CaCNBi (space group R3m); DFT (PBEsol); average volume per atom 23.1 Å³ per atom
Cu2ScGaO4 (space group P-3m1); SevenNet-0 (machine-learned potential); average volume per atom 12.2 Å³ per atom
Hf3Si3N8 (space group C2); PET-OMat-S+D3(BJ) (machine-learned potential); average volume per atom 11.6 Å³ per atom
BaTeF6 (space group Fdd2), -1% axial strain in the [010] direction; r2SCAN meta-GGA; average volume per atom 15.9 Å³ per atom; vs measured: unstrained BaTeF6 (Fdd2): volume = 16.11 Å³/atom (diffraction)
FeIrNi (space group Imm2); BLYP (remark: not the ground state; doubtful); average volume per atom 12.4 Å³ per atom
rock-salt ZrC (space group Fm-3m); PET-MAD-S 1.6 (machine-learned potential); average volume per atom 13.2 Å³ per atom; vs measured: volume = 12.98 Å³/atom (298 K, diffraction)
antimony (space group Pm-3m); r2SCAN meta-GGA; average volume per atom 29.4 Å³ per atom; vs measured: volume = 31.55 Å³/atom (diffraction)
AuBiF4 (space group Cmmm); PET-MAD-S 1.6+D3(BJ) (machine-learned potential); average volume per atom 18.8 Å³ per atom
2H-SnS2 (space group P-3m1), -0.8% biaxial strain in the (0001) plane; MACE-MPA-0+D3(BJ) (machine-learned potential); average volume per atom 22.0 Å³ per atom
SrPbBr4 (space group P4/nmm); r²SCAN+D3(BJ); average volume per atom 32.0 Å³ per atom
SiGe (space group Cm), at 2 GPa; DFT-LDA; average volume per atom 21.4 Å³ per atom
SiGe7 (space group P-43m), biaxial ε_∥ = +1.6%, (111) plane; DFT (PBEsol); average volume per atom 23.1 Å³ per atom